Calculations on the Cu3Ni3Ti2(10-10) surface in No. 155 with the study of adsorption in BEEF-vdW (on RPBE's structures) yield a BEEF-vdW ensemble spread in ΔE_ads(OH) of 0.25 eV, a σ_BEEF-vdW(ΔE_ads(Cl)) of 0.16 eV and a standard deviation of E_ads(Cl) − E_ads(OH) over the BEEF-vdW ensemble of 0.15 eV. With r²SCAN, we obtain for the CoSc3Ge2(102) surface in No. 62 a surface energy γ of 1.4 J/m^2. With r²SCAN, we obtain for Ga3Cu3Te4Se2 in No. 5 a r2SCAN electronic dielectric constant of 11.19. With r²SCAN+rVV10, we obtain for CdGeAsP in I212121 an electron density-of-states effective mass of 0.07 m_0, a density of states effective mass of holes m_dh of 0.32 m_0, a minimum CB to CB+1 separation ΔE_min around the CBM of 0.71 eV, a smallest principal value of the conduction-band effective mass tensor of 0.06 m_0, a largest principal value of the conduction-band effective mass tensor of 0.08 m_0 and an absolute CBM offset between spin channels of 0.00 eV. Calculations on spinel Mg2GeO4 with r²SCAN+U+rVV10 yield a cell volume per atom of 10 Å³/atom. In the lab, Mg2GeO4 (Fd-3m) shows a volume of 10.01 Å³/atom (diffraction). With r²SCAN, we obtain for the In15Ag16SbSe16S16(201) surface in No. 5 a surface energy γ of 0.4 J/m^2. With r²SCAN+rVV10, we obtain for NaH2As3O9 in No. 2 a self-trapped hole (STH) level above E_v of 2.87 eV and a self-trapping energy of the hole polaron of 1.384 eV. With r²SCAN+D4, we obtain for Zr4BiTe3 in No. 59 a formation energy from the elements of -0.9 eV/atom. With r²SCAN, we obtain for arsenopyrite-type RuSbTe a shear modulus μ of 78 GPa and an elastic modulus (E) of 191 GPa. Calculations on Ti2CN in R-3m with r²SCAN yield a formation energy from the elements of -1.5 eV/atom. With the study of a defect (r²SCAN, against HSE06's band edges), we obtain for interstitial Hg in Cu2MgSiS4 in Pmn21 a defect formation energy at mid-gap under the most favorable growth conditions of 3.19 eV and a formation energy of the interstitial with the Fermi level at midgap, referenced to the pure element of 3.19 eV. Calculations on an interstitial F atom in Zr3O3N2 in No. 63 with r²SCAN, against HSE06's band edges yield an E_C − E_D of 2.76 eV, an acceptor ionization energy of 1.32 eV and a depth of the defect's deepest level from the nearer band edge of 1.32 eV. With r²SCAN+rVV10, we obtain for Ge64O in No. 8 (spin-unpolarized) a cell volume per atom of 22 Å³/atom. With r²SCAN+rVV10, we obtain for CaAuBi in P63mc a shear modulus μ of 28 GPa and an elastic modulus (E) of 72 GPa. With a fit to the RPA's screening (on r²SCAN's bands), we obtain for Ba3Te2O9 in No. 194 a range-separation parameter μ of 1.41 Å⁻¹. Calculations on Al2Ca3O6 in No. 1 with r²SCAN yield a shear modulus μ of 37 GPa and an elastic modulus (E) of 93 GPa. Experiment gives Al2Ca3O6 (Pa-3) a Young's modulus of 145 GPa. Calculations on HgCuF4 in No. 140 with r²SCAN yield an area-weighted mean surface energy from the Wulff construction of 0.47 J/m^2, a largest {hkl} Wulff area fraction of 45 %, a particle flatness (Wulff model) of 1, an equilibrium crystal shape (ECS) elongation of 1.24, a degree of sphericity of the equilibrium crystal habit of 0.92 and a nanoparticle formation energy (size 5 nm) of -1.680 eV/atom. Calculations on a neutral O vacancy defect in Ag3AsO4 in No. 218 with HSE06 yield a vacancy-induced change in total magnetic moment of 0.00 μB. Calculations on B4C in No. 8 with r²SCAN+rVV10 (remark: no self-trapped carrier was found) yield a self-trapping energy of the hole polaron of 0.00 eV. Calculations on a neutral N vacancy defect in HfSrN2 in No. 129 with r²SCAN yield a vacancy-induced change in total magnetic moment of 0.00 μB. Calculations on Hf3YN4 in No. 166 with PBEsol yield a bulk modulus of 253 GPa. Calculations on the (113) surface of CuIn3P2Te2 in Fmm2 with r²SCAN yield a surface energy γ of 0.6 J/m^2. With r²SCAN+U, we obtain for the Fe7BP8O32(010) surface in No. 1 (remark: may be polar) a surface energy γ of 0.8 J/m^2. Calculations on GaSm2Ge in No. 11 with r²SCAN (remark: 4f moments left out; the magnetic order is undecided) yield a site magnetic moment (max.) of 0.13 μB, a μ_0M_s of 0.09 T and a magnitude of the spin polarisation P at the Fermi energy of 1 %. Calculations on the ordered Mg0.5Zn0.5O(10-14) surface in No. 166 with r²SCAN+rVV10 yield a VBM depth below vacuum of 5.3 eV. With r²SCAN+rVV10, we obtain for CuY3Ge2 in No. 62 a ρ_calc of 5.83 g/cc, an E_hull (compound itself excluded from the hull) of 11 meV atom⁻¹, a cohesion energy of 5.05 eV/atom and a density of states at the Fermi level of 0.55 per eV per atom. With r²SCAN+rVV10, we obtain for BaSi in No. 63 a ρ_calc of 4.42 g/cc, an E_hull (compound itself excluded from the hull) of -27 meV atom⁻¹, a cohesion energy of 4.08 eV/atom and a density of states at the Fermi level of 0.25 per eV per atom. In experiments on BaSi (Cmcm), the density is 4.433 g/cm³ (X-ray). Calculations on RbUI6 in R-3 with HSE06 yield a calculated E_g (direct) of 1.87 eV and a calculated E_g (with SOC) of 1.76 eV. Calculations on an In substitutional on Zn in Zn3TeS2 in No. 9 with derived from HSE06, and from the study of a defect (r²SCAN, against HSE06's band edges, with one trapped carrier's self-interaction removed) yield a formation energy of the ionized donor at the CBM of 1.84 eV. With r²SCAN, we obtain for an interstitial N atom in rock-salt CdS in No. 225 a change in cell volume induced by one extra nitrogen atom of 11.9 Å^3 and a total magnetic moment of the cell with one extra N atom relative to the pristine cell of 1 μB. With the study of a defect (r²SCAN, against HSE06's band edges), we obtain for an interstitial C atom in ordered CdSiAs1.5P0.5 in No. 5 a defect formation energy at mid-gap under the most favorable growth conditions of 3.86 eV and a formation energy of the interstitial with the Fermi level at midgap, referenced to the pure element of 3.63 eV. Calculations on an interstitial Al atom in ordered Hf0.75Zr0.25O2 in No. 2 with the study of a defect (r²SCAN, against HSE06's band edges) yield a defect formation energy at mid-gap under the most favorable growth conditions of -0.19 eV and a formation energy of the interstitial with the Fermi level at midgap, referenced to the pure element of -0.67 eV.